Computed values

| formula | symmetry | theory | heat of formation [eV/atom] | experiment |
|---|---|---|---|---|
| CaAg | Cmcm | r2SCAN | -0.31 | formation enthalpy = -56 kJ/mol, or -0.29 eV per atom (by solution calorimetry) |